compound	space group	experiment	functional	volume [Å³/atom]
BC8 silicon	-	volume 18.26 Å³/atom (diffraction)	DFT-r2SCAN	18.3
MgHgSe2	#115	-	r2SCAN+rVV10	27.4
Al11Se16	#115	-	DFT-r2SCAN	21.7
Tm3Os	Pnma	-	DFT-r2SCAN	25.0